| formula | symmetry | case | functional | remark | result | lab value |
|---|---|---|---|---|---|---|
| BiSb₃Se₂Te₄ | R3m | - | PBE+D3(BJ) | - | formation enthalpy -0.20 eV/atom | - |
| NiZnAl₄ | I422 | (100) surface plane, 12.1 Å thin film | DFT (r2SCAN) | - | work function 4.33 eV | - |
| beta-sodium disulfide | - | neutral sodium-site vacancy (V_Na) (site 1 of 2), 32-atom supercell at +1% equibiaxial strain parallel to (0001), Na-rich growth conditions | optB88-vdW | doubtful: it includes the strain energy of another functional's geometry | formation energy E_f 2.79 eV | - |
| nickel monoaluminide | R3̄m | (101̄0) surface plane, 5.5 Å thin film | DFT (r2SCAN) | - | work function 4.39 eV | NiAl (CsCl structure (B2), Pm-3m): work function 4.81 eV ((110) face, photoemission low-energy cutoff) |